DFT results

Within r²SCAN, LiNiGa₂ (Fm3̄m) is found to have a mean atomic volume of 12 Å³/atom.
ordered ZnS₀.₅Te₀.₅ (P4̄m2) was studied in Stillinger-Weber (force field), where its mean atomic volume equals 24 Å³/atom.
Within GGA-PBE, Li₄AuInPb₂ (R3̄m) is found to have a mean atomic volume of 20 Å³/atom.
FeNiGe (P6₃/mmc) (+1.6% biaxial strain parallel to (112̄0)) was studied in MACE-MPA-0 (machine-learned potential), where its mean atomic volume equals 12 Å³/atom.
stannite CCdTS (I4̄2m) was studied in CHGNet 0.3.0 (machine-learned potential), where its mean atomic volume equals 22 Å³/atom.
Within PET-MAD-S 1.6 (machine-learned potential), Sn₅Si (P3̄m1) is found to have a mean atomic volume of 33 Å³/atom.
Within MACE-MPA-0 (machine-learned potential), ilmenite-type magnesium metastannate (R3̄) is found to have a mean atomic volume of 12 Å³/atom.
Within PET-MAD-S 1.6 (machine-learned potential), MgTi₁₁Si₈ (P4/m) (+0.8% biaxial strain parallel to (001)) is found to have a mean atomic volume of 16 Å³/atom.
Experimentally, TlS (I4/mcm) at ambient pressure has a volume of 25.76 Å³/atom (diffraction). tetragonal thallium monosulfide (I4/mcm) (under 2 GPa) was studied in r²SCAN, where its mean atomic volume equals 25 Å³/atom.
BaTiNi₂Sb₂ (R3m) (uniaxially strained by +2% along [0001]) was studied in GGA-PBEsol, where its mean atomic volume equals 22 Å³/atom.
ordered Sn₀.₂₅Si₀.₇₅C (P3m1) was studied in DFT-LDA, where its mean atomic volume equals 11 Å³/atom.
Experimentally, GaN (P63mc) has a volume of 11.52 Å³/atom (diffraction). zinc blende gallium(III) nitride (F4̄3m) was studied in WC, where its mean atomic volume equals 12 Å³/atom.
CdHgSe2 (P-4m2) was studied in r2SCAN+D3(BJ), where its mean atomic volume equals 29 Å³/atom.
Within MACE-MPA-0 (machine-learned potential), GaB₂N₂P (P3m1) is found to have a mean atomic volume of 10 Å³/atom.
Within GGA-PBEsol, Ti₃Pb (P6₃/mmc) (+1.2% biaxial strain parallel to (0001)) is found to have a mean atomic volume of 18 Å³/atom.
Fe₂Pt₃Ni₃ (Pmmm) was studied in MACE-MPA-0 (machine-learned potential), where its mean atomic volume equals 13 Å³/atom.
Ti₃W₄ (Fmmm) (uniaxially strained by -1.6% along [001]) was studied in GGA-PBE, where its mean atomic volume equals 16 Å³/atom.
Within GGA-PBEsol, RbMgNdHg (F-43m) (remark: not the ground state) is found to have a mean atomic volume of 33 Å³/atom.
As measured, Bi2O3 (P-421c) has a volume of 16.88 Å³/atom (diffraction). Bi2O3 (Fd-3m) was studied in r2SCAN+D3(BJ), where its mean atomic volume equals 17 Å³/atom.
In₄Ga₃As₇ (R3m) (R3m chemical order, 43% hetero-pairs) was studied in GGA-PBE, where its mean atomic volume equals 27 Å³/atom.
In experiments on LaAlO3 (Pm-3m), the volume is 11.11 Å³/atom (diffraction). lanthanum aluminum oxide (I4/mcm) was studied in GGA-PBEsol, where its mean atomic volume equals 11 Å³/atom.
Measurements on MgAuSn (F-43m) find a volume of 21.95 Å³/atom (diffraction). Within GGA-PBEsol, half-Heusler MgAuSn is found to have a mean atomic volume of 22 Å³/atom.
In the lab, Y2Zn17 (R-3m) shows a volume of 16.07 Å³/atom (diffraction). Y2Zn17 (R-3m) was studied in PET-OMat-S (machine-learned potential), where its mean atomic volume equals 16 Å³/atom.
Within PBE+U, Sr₂SmFeO₅ (Cmc2₁) is found to have a mean atomic volume of 17 Å³/atom.
Within GGA-PBEsol, Zr₃CN (R3̄) is found to have a mean atomic volume of 15 Å³/atom.
As measured, C (Fd-3m) has a volume of 5.67 Å³/atom (293 K, diffraction). C (Fd-3m) was studied in BLYP, where its mean atomic volume equals 6 Å³/atom.
Within r²SCAN, Y4Sb2Te3 (P-43m) (at 8 GPa) is found to have a mean atomic volume of 34 Å³/atom.
Within PET-OMat-S (machine-learned potential), ordered Cs₂Hf₀.₅Ti₀.₅Cl₆ (R3̄m) is found to have a mean atomic volume of 34 Å³/atom.
Within GGA-PBE, NaSbTe₂ (P4/mmm) is found to have a mean atomic volume of 31 Å³/atom.
Within r²SCAN, Sr₂SO₅ (C2/m) is found to have a mean atomic volume of 15 Å³/atom.
As measured, ScAlO3 (Pnma) at ambient pressure has a volume of 9.30 Å³/atom (293 K, diffraction). Within DFT-LDA, scandium aluminate (R3c) (under 7.5 GPa) is found to have a mean atomic volume of 9 Å³/atom.
ordered Zr₀.₅Ti₀.₅O₂ (Cmmm) (+0.5% biaxial strain parallel to (001)) was studied in GGA-PBEsol, where its mean atomic volume equals 12 Å³/atom.